First-principles data

Task: estimate the DFT-r2SCAN result for CuGe [P2_13].
Answer: cell volume per atom 14.8 Å^3/atom

Task: estimate the r²SCAN+rVV10 result for K3Y2Sc4Ni4Bi5Se2 [R3m].
Answer: formation energy -0.92 eV/atom

Task: estimate the an estimate of Ce³⁺'s light (r²SCAN+U ΔSCF and a learned potential's force constants) result for Y2NF3 [I-42d].
Answer: estimated Stokes shift of the Ce³⁺ emission 0.18 eV and est. emission FWHM per band (Ce³⁺ doublet, 300 K) 181 meV

Task: estimate the r²SCAN+rVV10 result for Na2Y5Bi4Se2 [R-3m].
Answer: theoretical energy gap 0.00 eV

Task: estimate the DFT-HSE06 result for InSbO3 [R-3].
Answer: theoretical energy gap 4.06 eV

Q: What does DFT-r2SCAN give for a (10-13)-oriented surface of ScWCN [P6_3mc]?
A: The surface energy σ is 2.74 J/m^2.

Q: What does DFT-r2SCAN give for Hf4Pb2C3 [P-6m2] (spin polarisation off)?
A: The cell volume per atom is 17.1 Å^3/atom.

Q: What does DFT-r2SCAN give for Rb2MgSnO4 [I-4]?
A: The formation energy is -2.01 eV/atom.

Task: estimate the DFT-r2SCAN result for FeCo4Al [C2/m].
Answer: cell volume per atom 11.4 Å^3/atom

Task: estimate the r²SCAN+rVV10 result for Hf5Sn7O24 [Pmmm].
Answer: density ρ 7.95 g/cc, energy above the convex hull of competing phases 27 meV/atom and cohesive energy of the solid 6.22 eV/atom

Q: What does DFT-PBEsol give for BaPdSi [P213]?
A: The shear elastic modulus is 26 GPa and the E-modulus is 69 GPa.

Task: estimate the r²SCAN+rVV10 result for Pt3AuSb8 [R-3].
Answer: formation energy -0.40 eV/atom